DFT results

dissociative electron capture by gaseous SiH₂(SH) to give SiH(SH) + H⁻ was studied in B2GP-PLYP-D3(BJ)//ωB97X-D3(BJ) (remark: not checked against measurements), where its 0 K thermochemical threshold energy equals 1.76 eV. The reaction PH3(g) + Cl* → PH2* + HCl(g) (exchange with a surface group; the two bonds swap partners) at a surface Si atom on Cl-terminated Si(110) (lateral cell area of 1.25 nm²) was studied in transition-state theory on r²SCAN+rVV10 (remark: not checked against measurements; includes the strain of a crowded layer), where its log10 of the reaction rate per free site in s⁻¹ from the gas at 1 Torr and 400 °C equals -22.3, its log10 of the reaction rate per free site in s⁻¹ from the gas at 1 Torr and 600 °C equals -16.8, its log10 of the reaction rate per free site in s⁻¹ from the gas at 1 Torr and 800 °C equals -13.3 and its log10 of the reaction rate per free site in s⁻¹ from the gas at 1 Torr and 1000 °C equals -10.9. An O atom (bonded to 4 In at 2.16 to 2.41 Å) in amorphous InGaZnO4 of low density (5.53 g/cm³) (defect-free, quenched sample 2) was studied in LAK on r²SCAN geometries (remark: such values missed their lab check; a learned potential made the glass), where its oxygen-17 quadrupolar coupling C_Q equals -1.64 MHz. the (303̄2) twin grain boundary in WC-structured MoP was studied in PBEsol + Landauer transport (remark: the same calculation in r2SCAN missed its lab check on pure metals' clean boundaries; its magnetic state is unsure), where its AR_↑ equals 4.93 fΩ m² and its specific resistance for spin-down electrons equals 4.93 fΩ m². splitting of chemisorbed TiI₄ into adsorbed TiI₃ and an iodine adatom on Si-terminated C54-type TiSi₂(111) was studied in harmonic transition-state theory on RPBE//rev-vdW-DF2 (remark: the saddle has no imaginary mode on a rigid slab; the saddle is mainly another motion than the bond's breaking), where its log10 of the reverse rate constant in s⁻¹ at 300 °C, per site at unit coverages equals 5.7 and its log10 of the fraction of gas-phase collisions with the surface that lead to reaction at 300 °C equals -7.6. CH₃OH* → CH₂OH* + H* on Rh(111) precovered with 9.9 CO/nm² (lateral cell area: 1.01 nm²) was studied in harmonic transition-state theory on rev-vdW-DF2 (remark: this method missed its lab check on clean surfaces' barriers; the barrier may be too high, as the path starts above the reactants' lowest state; any barrier to entering the layer is left out), where its log₁₀ of the reaction probability per gas-surface collision at 300 °C, without blocking by the layer equals -5.0. In the lab, LiPdGa2 (Fm-3m) shows a = 6.055 Å (diffraction). LiPdGa₂ (space group Fm3̄m) was studied in RPBE, where its a equals 6.256 Å. N on Al's site in wurtzite AlN (space group P63mc) (charge 0, atom: Al with 4 N at 1.80 to 1.91 Å, 4.0 Å from the defect) was studied in HSE06 ΔSCF on r²SCAN geometries (remark: such values missed their lab check, which had only other elements), where its Al 2p core-electron binding energy shift (ΔCEBE) relative to the pristine lattice equals -0.70 eV. Within DFT-LDA, calcium-doped Hf₀.₅Zr₀.₅O₂ in the polar Pca2_1 phase, Ca on 3.12% of cation sites with compensating V_O on 1.56% of O sites ((001) epitaxial film, -3% biaxial strain, alloy modeled by one Zr₁₆Hf₁₅CaO₆₃ SQS) (remark: not checked against measurements) is found to have a lattice constant a of 5.043 Å, a lattice constant b of 4.851 Å and a unit-cell parameter c of 5.148 Å. Within RPBE//r²SCAN+rVV10, the etch step CH2F2(g) → CH2F (on 1 O and 1 Sr) + F (on 2 Sr) (CH2F2 breaking its C-F bond) on pristine SrO-terminated (001) facet of SrTiO₃ in its tetragonal phase (A = 1.21 nm² per surface cell) (remark: not checked against measurements) is found to have a forward activation barrier starting from the adsorbed reactant of 1.93 eV, a saddle-point energy relative to the separated reactants of 1.85 eV and an Ea,rev of 3.90 eV. The reaction Cl* + Si2H6 → SiH3* + SiH3Cl on 2×1 reconstruction of the Si₀.₅Ge₀.₅ (100) surface terminated with one chlorine per dimerized atom (slab cell with a surface area of 1.22 nm²) was studied in HSE06-D3(BJ)//r²SCAN+rVV10 (remark: r2SCAN+rVV10 missed its lab check on barriers; a lower, reacted state exists; one random arrangement of the alloy), where its ETS − EIS, with the adsorbed state as initial state (IS) equals 1.81 eV. the dissociation of adsorbed CH₃NCH₂ into adsorbed CH₂NCH₂ and H on the Al/Co-terminated CoAl(110) surface was studied in harmonic transition-state theory on optB88-vdW//rev-vdW-DF2 (remark: the same calculation in rev-vdW-DF2 missed its lab check on barriers), where its log10 k_fwd (s⁻¹) at 200 °C equals 5.7, its log10 k_fwd (s⁻¹) at 300 °C equals 7.0, its log10 k_fwd (s⁻¹) at 400 °C equals 7.9, its log10 of the reverse rate constant in s⁻¹ at 300 °C, per site at unit coverages equals 5.5 and its log10 of the fraction of gas-phase collisions with the surface that lead to reaction at 300 °C equals 0.0. Within HSE06-D3//r²SCAN+rVV10, SiF4 adsorbed on Ge(100)-(2×1), with one H on each dimer atom (coverage 0.78 per nm², intact) (remark: not checked against measurements) is found to have an electronic adsorption energy ΔE_ads, exothermic negative of -0.29 eV. A Ga atom (bonded to 5 O; 2.86 Å from the defect) at interstitial H (charge -1; as H on metal; nearest metals Ga at 1.6 Å, Ga at 2.8 Å, Ga at 2.9 Å, Ga at 3.0 Å and Ga at 3.2 Å) in amorphous Ga2O3 was studied in DFT (r2SCAN) (remark: not checked against measurements; a learned potential made the glass; usually not the lowest form at this charge; without the cell's charged background, about 0.2 eV higher per unit of positive charge; with the core hole its sign may differ), where its initial-state contribution to the Ga 1s binding energy shift from the average over Ga atoms in the defect-free film equals -0.54 eV and its initial-state Ga 1s core-level binding energy shift relative to the same atom in the defect-free structure equals -0.11 eV. Within DFT (PBEsol), GaN (space group P6₃mc) (WZ structure, constant hydrostatic P = 4 GPa, tension ∥ [21̄1̄0], other σij relaxed, σ and ε referenced to the hydrostatic state at P) is found to have a true stress at 15% elongation of 31.5 GPa, a true stress at 17.5% elongation of 34.2 GPa, a true stress at 20% elongation of 36.0 GPa, a true stress at 22.5% elongation of 36.6 GPa, a true stress at 23.8% elongation of 36.6 GPa and a true stress at 24.4% elongation of 36.2 GPa. As on C's site in C (space group Fd-3m) (charge +1, no free-carrier scattering, 1e20 defects/cm³) was studied in PBEsol (partly with r²SCAN force constants) + T-matrix and Boltzmann transport (remark: the same calculation in r2SCAN missed its lab check on dopants that give free carriers; from a small supercell, whose images affect the defect strongly), where its lattice thermal conductivity at 300 K with defect scattering from the mass difference only equals 602 W m-1 K-1 and its lattice thermal conductivity at 300 K with defect scattering from force-constant changes only equals 1290 W m-1 K-1. Within r²SCAN on r²SCAN+rVV10 geometries, intact adsorbed Mo(CO)6 on bare Mo(110) (coverage 0.89 per nm²) (remark: partly dissociated, with a bond stretched by over 18%) is found to have an adsorbate-modified work function of 5.05 eV. Within LAK on r²SCAN geometries, a Zn atom (bonded to 5 O; 2.75 Å from the defect) at interstitial H (charge +1; as a hydroxyl; nearest metals Zn at 2.6 Å, Zn at 2.6 Å, In at 2.6 Å, Zn at 2.8 Å and Zn at 2.8 Å) in amorphous In-Ga-Zn-O (In:Ga:Zn = 5:1:6) (remark: such values missed their lab check; a learned potential made the glass; includes a lasting rearrangement of the glass) is found to have a ⁶⁷Zn C_Q of 11.0 MHz. Within DFT (r2SCAN), an In atom (bonded to 5 O; 3.42 Å from the defect) at interstitial H (charge +1; as a hydroxyl; nearest metals Ga at 2.4 Å, In at 2.6 Å, In at 2.9 Å, In at 3.1 Å and In at 3.3 Å) in amorphous In-Ga-Zn-O (In:Ga:Zn = 10:1:1) (remark: not checked against measurements; a learned potential made the glass; includes a lasting rearrangement of the glass; without the cell's charged background, about 0.2 eV higher per unit of positive charge; with the core hole its sign may differ) is found to have an initial-state contribution to the In 1s binding energy shift from the average over In atoms in the defect-free film of 0.09 eV and an initial-state In 1s core-level binding energy shift relative to the same atom in the defect-free structure of 0.03 eV. Within DFT (r2SCAN), interfacial Cl in the Mo(110)/Ta-TaN(0001) coincidence interface (Ta-terminated TaN, WC structure type) (solute occupying the most compressed Mo site, one per 1.05 nm², surface cells matched 15:14, rotated by 0.4°, TaN strained 1.4% and -0.7%) (remark: not checked against measurements; an idealized interface, with no sites tried inside the TaN) is found to have an E_seg relative to a substitutional site in bulk Mo (negative if bound) of 0.16 eV. Within r²SCAN+rVV10//rev-vdW-DF2, TiF₄ on Al-terminated Al₃Ti(110) (remark: the same calculation in rev-vdW-DF2 missed its lab check) is found to have an adsorbate binding energy (negative = attractive) of -2.68 eV and a formation energy referenced to solid Ti and gas-phase HF and H₂ of -8.63 eV. Within LAK, F_i in the Ru(0001)/a-SiO₂/Ru(0001) stack with 1.1 excess O per nm² (located in the electrode at a distance of 3.5 Å from interface #2, areal concentration 10.5×10¹³ cm⁻²) (remark: one site in one model; not checked against measurements) is found to have an E_form (EF = electrode Fermi level, μ referenced to molecular F₂) of 2.14 eV. The reaction Sn (adatom) + Si (top layer) → Sn (top layer) + Si (adatom) (incorporation of an adatom) on clean Si(001)-2×1, strained by +3.0% in its plane (2.51 nm² cell) was studied in r²SCAN+rVV10 (remark: not checked against measurements; includes a rearrangement of the surface), where its ΔE_inc (negative if favourable) equals 0.00 eV. the reaction Ir(acac)3(g) → Ir(s) + 27/4 C(s) + 3 CO2(g) + 21/4 CH4(g) (acac: acetylacetonate) was studied in optB88-vdW//rev-vdW-DF2 (remark: this method missed its lab check, putting depositions too far uphill), where its ΔE_elec of reaction equals -4.56 eV, its reaction Gibbs energy at 200 °C with all gaseous species at partial pressures of 1 bar equals -9.69 eV, its reaction Gibbs energy at 300 °C with all gaseous species at partial pressures of 1 bar equals -10.65 eV and its reaction Gibbs energy at 400 °C with all gaseous species at partial pressures of 1 bar equals -11.59 eV.